At the r2SCAN+rVV10 level, Na3LuF6 in Cm, #8 shows an energy above competing phases of 80 meV/atom.

At the r2SCAN+rVV10 level, Cs2As3 in Fmmm shows a net magnetic moment of 0.00 μB/atom.

According to r2SCAN, fergusonite TbNbO4 has a formation energy of -3.48 eV/atom.

At the r2SCAN level, RbK7ZnSn in P3m1, #156 shows a resistivity at 300 K of a square wire 8 nm wide in r2SCAN of 23.4 μΩ cm.

Experimentally, BiNbO4 (Pnna) has a volume of 13.83 Å³/atom (diffraction). At the HSE06 level, bismutocolumbite (BiNbO4) shows a volume of 14.0 Å³/atom.

According to r2SCAN+rVV10, NaCaIBr2 in P-1, #2 has a hole mass in the heaviest direction of 9.84 mₑ, a holes' distance to the next band at their edge of 0.15 eV, an electrons' least distance to the next band, among the states near their edge of 0.56 eV, a holes' least distance to the next band, among the states near their edge of 0.02 eV, a distance from the electrons' edge to the other spin's of 0.00 eV and a distance from the holes' edge to the other spin's of 0.00 eV.

According to at 0 K, the Pockels tensor, rocksalt CsBr has a largest clamped Pockels coefficient r of 0.00 pm/V, a largest clamped n³r over the permittivity along the field of 0.00 pm/V and a clamped n³r in the best direction of 0.0 pm/V.

At the r2SCAN+rVV10 level, Li2BeO2 in P-3m1, #164 shows a volume of 6.9 Å³/atom.

According to HSE06, ilmenite-type CaSnO3 has a calculated least direct gap of 5.13 eV.

According to r2SCAN+rVV10, K2TiNiH6 in P-3m1 (no spin) has a density of 2.30 g/cm³, a cohesive energy of 2.71 eV/atom and a states at Fermi level of 0.48 per eV per atom.

According to r2SCAN, Al4As2O9 in Pbam, #55 (remark: without LO-TO splitting) has a highest zone-center phonon frequency of 1002 cm-1.

According to r2SCAN, Rh5Sn7 in I4mm, #107 has a spin polarisation of the current, negative for the minority spin of 0.0 %, a lowest plasma frequency of any direction of 2.36 eV, a highest plasma frequency of any direction of 3.18 eV, a resistivity times mean free path of 25.7 10⁻¹⁶ Ω m², a resistivity times mean free path, along the best axis of 22.7 10⁻¹⁶ Ω m² and a resistivity times mean free path, along the worst axis of 35.0 10⁻¹⁶ Ω m².

According to r2SCAN, Be(CN)2 in P-43m, #215 has an electronic permittivity of 2.36, a lowest optical vibration at Γ of 103 cm⁻¹, a highest vibration at Γ, with the longitudinal shift of 2310 cm⁻¹ and a mean frequency of the polar vibrations of 585 cm⁻¹.

At the r2SCAN level, ScMoC2 in R3m shows a density of 6.04 g/cm³, an energy above competing phases of 169 meV/atom, a cohesive energy of 6.51 eV/atom and a states at Fermi level of 0.58 per eV per atom.

According to r2SCAN, K2BaNb2O7 in I4/mmm, #139 (remark: without LO-TO splitting) has a highest zone-center phonon frequency of 822 cm-1.

At the r2SCAN+rVV10 level, NaVO3·H2O in P1 shows a formation energy of -1.86 eV/atom.